Simulation summary

At the hybrid DFT (HSE06) level, ordered Ba0.5Sr0.5F2 (space group P4/mmm) shows a theoretical minimum vertical band gap of 8.884 eV.
At the HSE06+D3 level, Sb2S2Se (space group R-3m) (pressure: 1 GPa) shows a lattice parameter a of 3.896 angstrom, a c of 27.96 angstrom, a density of 5.240 g/cm3, an avg. NN distance rNN of 2.705 angstrom, a shortest S nearest-neighbour distance of 2.645 angstrom and a maximum distance from S to its first-shell neighbors of 2.645 angstrom.
At the DFT (r2SCAN) level, PtCuAl (space group Imm2) shows a ρ(300 K) of 6.8 μΩ-cm.
According to SevenNet-l3i5 (machine-learned potential), Mo3Au2 (space group I4/mmm) has a cell volume per atom of 17.0 Å³ per atom.
According to WC, MgBiO3 (space group R-3) (biaxially strained by +2% in the (10-10) plane) has a cell volume per atom of 13.9 Å³ per atom.
According to DFT-PBEsol, NbVCo10 (space group C2/m) (remark: doubtful) has an E_f of -0.07 eV per atom.
According to HSE06+D3(BJ), ordered HfS0.6SeTe0.4 (space group P3m1) (biaxially strained by +4.5% in the (0001) plane) has a theoretical minimum vertical band gap of 1.027 eV.
According to SevenNet-0 (machine-learned potential), Rb2K3LiO2Te (space group Pmm2) (remark: without LO-TO splitting) has a highest optical phonon frequency at Γ of 827 cm-1.
According to WC, NiRh2Zn3 (space group P4/mmm) (on the lattice of NiAu2Zn3) has a density of states within about 0.2 eV of the Fermi energy of 0.609 states/eV per atom.
According to PBEsol+DMFT, Y2NiZn (space group P4/mmm) has a maximum long-time d-shell magnetic moment in the paramagnetic phase of 0.078 μB, a maximum equal-time d-shell moment of 1.021 μB and a m*/m_band of 1.109.
At the hybrid DFT (HSE06) level, ordered Ga0.25Al0.75N (space group P3m1) (pressure: 5 GPa) shows a theoretical minimum vertical band gap of 4.922 eV. In experiments on Ga0.25Al0.75N (alloy, wurtzite, P63mc), the band gap is 5.25 eV (film, 300 K, deep-UV photoluminescence).
According to DFT (r2SCAN), LiGaSe2 (space group P3m1) has a density of 4.176 g/cm3, an avg. NN distance rNN of 2.376 angstrom, a lattice parameter a of 3.995 angstrom, a c of 6.748 angstrom and a mean distance d_avg of the 4 nearest atoms from the Li site of 2.483 angstrom. Experimentally, LiGaSe2 (Pna21) has a density of 4.24 g/cm³ (single crystal, calculated from X-ray cell).